Calculated properties

La2Ni4GaSi3 in P-4m2 by r²SCAN -> cell length a 4.103 Å, length of lattice vector c 9.717 Å
rhombohedral Rh₃Ga₂Al₂ in R3̄m, tin atom occupying an aluminum lattice site, 1/8 substitution by r²SCAN -> cell length a 4.218 Å, length of lattice vector c 20.38 Å, doped-site bond distance d_avg, averaged over the 7 nearest neighbours 2.641 Å, lattice volume change on a per-atom basis 1.804 %
triclinic ordered Ag₂Se₀.₂₅Te₀.₇₅ in P1 by r²SCAN -> cell length a 4.669 Å, lattice parameter b 7.341 Å, length of lattice vector c 8.223 Å
PtAg3 in I4/mmm, Cu substituting for Ag (site 1 of 2), 1 in 24 by r²SCAN -> cell length a 4.057 Å, length of lattice vector c 8.009 Å, doped-site bond distance d_avg, averaged over the 12 nearest neighbours 2.815 Å, lattice volume change on a per-atom basis -0.917 %
cubic Rh₆SnSb in Fm3̄m by r²SCAN -> cell length a 7.850 Å
pseudobrookite MgTi₂O₅, copper atom occupying a magnesium lattice site, 1/6 substitution by r²SCAN -> cell length a 3.730 Å, lattice parameter b 9.727 Å, length of lattice vector c 10.02 Å, doped-site bond distance d_avg, averaged over the 6 nearest neighbours 2.110 Å, lattice volume change on a per-atom basis 0.074 %
Zr8In2C3N3 in P-3m1, Hf substituting for Zr (next to 6 C), 1 in 24 by r²SCAN -> cell length a 3.320 Å, length of lattice vector c 25.50 Å, doped-site bond distance d_avg, averaged over the 6 nearest neighbours 2.354 Å, lattice volume change on a per-atom basis -0.198 %
monoclinic Ru₃Cu₈ in C2/m by r²SCAN -> cell length a 8.142 Å, lattice parameter b 3.696 Å, length of lattice vector c 9.315 Å
AlB2-type YB₂ in P6/mmm by r²SCAN -> cell length a 3.300 Å, length of lattice vector c 3.865 Å [experimental value: a = 3.29, c = 3.835 Å (diffraction)]
monoclinic ZrSe₃ in P2₁/m by r²SCAN+rVV10 -> cell length a 5.436 Å, lattice parameter b 3.762 Å, length of lattice vector c 9.491 Å, cell angle beta (conventional cell) 97.56 degrees [experimental value: a = 5.415, b = 3.753 Å (monoclinic quasi-1D ZrSe3, 300 K, powder XRD, on the paper's own axes)]
tetragonal RuCuAl₃ in I4mm by r²SCAN -> cell length a 3.123 Å, length of lattice vector c 13.87 Å, theoretical density 6.030 g/cc, avg. NN distance r_NN 2.555 Å, minimum interatomic distance 2.538 Å
Sc2InS4 in I41/amd by r²SCAN -> cell length a 7.640 Å, length of lattice vector c 10.80 Å
rhombohedral LaGaO₃, barium atom occupying a lanthanum lattice site, 1/8 substitution by r²SCAN -> cell length a 5.550 Å, length of lattice vector c 13.37 Å, doped-site bond distance d_avg, averaged over the 3 nearest neighbours 2.610 Å, lattice volume change on a per-atom basis 0.842 %
hexagonal CaIn₂Bi₂ in P6₃/mmc, magnesium atom occupying a calcium lattice site, 1/6 substitution by PBEsol -> cell length a 4.577 Å, length of lattice vector c 18.35 Å, doped-site bond distance d_avg, averaged over the 6 nearest neighbours 3.129 Å, lattice volume change on a per-atom basis -0.789 %
cubic Rb₂TcCl₆ in Fm3̄m, selenium atom occupying a chlorine lattice site, 1/24 substitution by r²SCAN -> cell length a 9.931 Å, average distance from the impurity site to its closest neighbour 2.212 Å, lattice volume change on a per-atom basis 0.684 %
CdHg2Te3 in P3m1, Ga substituting for Hg (site 3 of 4), 1 in 12 by r²SCAN -> cell length a 4.670 Å, length of lattice vector c 22.48 Å, doped-site bond distance d_avg, averaged over the 4 nearest neighbours 2.695 Å, lattice volume change on a per-atom basis -0.213 %
orthorhombic In₃Ga₂PAs₄ in Imm2 by HSE06 -> cell length a 4.149 Å, lattice parameter b 4.159 Å, length of lattice vector c 29.64 Å, theoretical density 5.289 g/cc, avg. NN distance r_NN 2.522 Å, average nearest-neighbor distance around Ga (CN = 4) 2.475 Å
trigonal Nb₁₀Si₆C in P3̄1m by r²SCAN -> cell length a 7.567 Å, length of lattice vector c 5.248 Å
Zr3InN2 in P63/mmc by r²SCAN -> cell length a 3.257 Å, length of lattice vector c 20.38 Å
cubic RaSrHfSnO₆ in F4̄3m, cesium atom occupying a radium lattice site, 1/4 substitution by r²SCAN -> cell length a 8.292 Å, doped-site bond distance d_avg, averaged over the 12 nearest neighbours 2.994 Å, lattice volume change on a per-atom basis 0.350 %
orthorhombic V₃W in Cmcm by r²SCAN -> cell length a 6.063 Å, lattice parameter b 8.548 Å, length of lattice vector c 4.301 Å, theoretical density 10.03 g/cc, avg. NN distance r_NN 2.591 Å, minimum interatomic distance 2.588 Å
orthorhombic TiMn₂Pt₃ in Cmmm by PBEsol (remark: not the ground state) -> cell length a 3.928 Å, lattice parameter b 11.79 Å, length of lattice vector c 7.425 Å, theoretical density 14.35 g/cc, avg. NN distance r_NN 2.668 Å, minimum interatomic distance 2.640 Å
Ta3TeI7 in P63mc by r²SCAN+D3(BJ) -> cell length a 7.624 Å, length of lattice vector c 14.05 Å
monoclinic ZrGeO₄ in C2/c, silver atom occupying a zirconium lattice site, 1/4 substitution by r²SCAN -> cell length a 6.895 Å, lattice parameter b 10.75 Å, length of lattice vector c 4.852 Å, doped-site bond distance d_avg, averaged over the 8 nearest neighbours 2.310 Å, lattice volume change on a per-atom basis 1.528 %
monoclinic Ba₂LaNbO₆ in C2/m, lutetium atom occupying a lanthanum lattice site, 1/4 substitution by PBEsol -> cell length a 10.39 Å, lattice parameter b 6.006 Å, length of lattice vector c 6.073 Å, doped-site bond distance d_avg, averaged over the 6 nearest neighbours 2.234 Å, lattice volume change on a per-atom basis -2.026 %
orthorhombic Lu₅Sn₃O in Fmmm by r²SCAN -> cell length a 11.28 Å, lattice parameter b 11.29 Å, length of lattice vector c 13.48 Å
triclinic Ta₃WMo₈ in P1, titanium atom occupying a molybdenum lattice site (site 1 of 8), 1/16 substitution by r²SCAN -> cell length a 5.291 Å, lattice parameter b 6.372 Å, length of lattice vector c 6.935 Å, doped-site bond distance d_avg, averaged over the 8 nearest neighbours 2.775 Å, lattice volume change on a per-atom basis -0.023 %
Mg6NiO8 in Fm-3m by r²SCAN -> cell length a 8.327 Å
monoclinic LaTaO₄ in P2₁/c, carbon atom occupying an oxygen lattice site (site 3 of 4), doped with 6.25% carbon by HSE06 -> cell length a 7.626 Å, lattice parameter b 5.518 Å, length of lattice vector c 8.053 Å, doped-site bond distance d_avg, averaged over the 2 nearest neighbours 2.154 Å, lattice volume change on a per-atom basis 1.679 %
Ba2AuN in R-3m, Ge substituting for N, 1 in 13 by HSE06 -> cell length a 4.129 Å, length of lattice vector c 23.86 Å, doped-site bond distance d_avg, averaged over the 6 nearest neighbours 3.194 Å, lattice volume change on a per-atom basis 2.602 %
monoclinic Ba₂FeSe in P2₁/m by r²SCAN -> cell length a 4.846 Å, lattice parameter b 4.447 Å, length of lattice vector c 13.72 Å, theoretical density 4.672 g/cc, avg. NN distance r_NN 3.060 Å, average nearest-neighbor distance around Fe (CN = 2) 2.409 Å
tetragonal BaTa₄O₆ in P4/mmm, strontium atom occupying a barium lattice site, 1/4 substitution by r²SCAN -> cell length a 4.179 Å, length of lattice vector c 8.148 Å, doped-site bond distance d_avg, averaged over the 12 nearest neighbours 2.866 Å, lattice volume change on a per-atom basis -0.578 %